Simulation summary

[r2SCAN+DMFT at 600 K with no U on the anions] O11Sr4Ti4 (space group No. 123), double counting: following, bands: r2scan, kelvin: 600, wavelength: 633: paramagnetic gap from the DMFT optics calculation = 0.0 eV, DMFT-calculated reflectivity R at λ = 633 nm = 8 %, α_DMFT(λ = 633 nm) = 3.2 per μm, DMFT optical conductivity integrated up to 0.5 eV, normalized to the band-structure value = 80 %, DMFT-calculated solar-weighted absorptance of the optically smooth metal = 78 %, T_vis of a 10 nm film from DMFT = 94 %
[r2SCAN+DMFT at 600 K with no U on the anions and a fixed double counting] LaMnTe4 (space group P4/nmm), double counting: fixed, kelvin: 600, wavelength: 633: paramagnetic gap from the DMFT optics calculation = 0.0 eV, DMFT-calculated reflectivity R at λ = 633 nm = 46 %, α_DMFT(λ = 633 nm) = 30.0 per μm, DMFT optical conductivity integrated up to 0.5 eV, normalized to the band-structure value = 88 %, DMFT-calculated solar-weighted absorptance of the optically smooth metal = 50 %, visible light transmittance of a 10 nm metal film (DMFT) = 65 %
[r2SCAN+DMFT at 600 K with no U on the anions and a fixed double counting] HMn2S (space group No. 63), double counting: fixed, bands: r2scan, kelvin: 600, wavelength: 5000: paramagnetic gap from the DMFT optics calculation = 0.0 eV, DMFT-calculated reflectivity R at λ = 5000 nm = 69 %, α_DMFT(λ = 5000 nm) = 14.6 per μm, DMFT optical conductivity integrated up to 0.5 eV, normalized to the band-structure value = 42 %, DMFT solar absorptance of a flat surface = 57 %, visible light transmittance of a 10 nm metal film (DMFT) = 46 %
[r2SCAN+DMFT at 600 K with no U on the anions] O2V(B), double counting: following, bands: r2scan, kelvin: 600, wavelength: 633: paramagnetic gap from the DMFT optics calculation = 0.0 eV, DMFT-calculated reflectivity R at λ = 633 nm = 15 %, α_DMFT(λ = 633 nm) = 15.4 per μm, DMFT optical conductivity integrated up to 0.5 eV, normalized to the band-structure value = 40 %, DMFT-calculated solar-weighted absorptance of the optically smooth metal = 76 %, T_vis of a 10 nm film from DMFT = 79 % [experiment: VO2 (C2/m): band gap = 0.6 eV (give or take 0.1, in a phase that strain holds, at an unstated temperature, by infrared spectroscopy and ellipsometry, on a twinned crystal)]
[r2SCAN+DMFT at 600 K with a fixed double counting] Mn3FeSi4 (space group R3), double counting: fixed, bands: r2scan, kelvin: 600, wavelength: 5000: paramagnetic gap from the DMFT optics calculation = 0.0 eV, DMFT-calculated reflectivity R at λ = 5000 nm = 77 %, α_DMFT(λ = 5000 nm) = 19.1 per μm, DMFT optical conductivity integrated up to 0.5 eV, normalized to the band-structure value = 89 %, DMFT solar absorptance of a flat surface = 53 %, visible light transmittance of a 10 nm metal film (DMFT) = 30 %
[r2SCAN+DMFT at 600 K with no U on the anions and a fixed double counting] Al2Fe2SiTe2 (space group No. 164), double counting: fixed, bands: r2scan, kelvin: 600, wavelength: 5000: paramagnetic gap from the DMFT optics calculation = 0.0 eV, DMFT-calculated reflectivity R at λ = 5000 nm = 75 %, DMFT solar absorptance of a flat surface = 66 %, visible light transmittance of a 10 nm metal film (DMFT) = 57 %
[r2SCAN+DMFT at 600 K with no U on the anions] Sc3Ti4N8 (space group R-3m), double counting: following, bands: r2scan, kelvin: 600, wavelength: 5000: paramagnetic gap from the DMFT optics calculation = 0.0 eV, DMFT-calculated reflectivity R at λ = 5000 nm = 94 %, α_DMFT(λ = 5000 nm) = 34.5 per μm, DMFT optical conductivity integrated up to 0.5 eV, normalized to the band-structure value = 97 %, DMFT solar absorptance of a flat surface = 66 %, visible light transmittance of a 10 nm metal film (DMFT) = 55 %
[r2SCAN+DMFT at 600 K with no U on the anions and a fixed double counting] Fe4GaGeTe3 (space group No. 164), double counting: fixed, bands: r2scan, kelvin: 600, wavelength: 5000: paramagnetic gap from the DMFT optics calculation = 0.0 eV, DMFT-calculated reflectivity R at λ = 5000 nm = 68 %, α_DMFT(λ = 5000 nm) = 13.7 per μm, DMFT optical conductivity integrated up to 0.5 eV, normalized to the band-structure value = 72 %, DMFT solar absorptance of a flat surface = 58 %, visible light transmittance of a 10 nm metal film (DMFT) = 39 %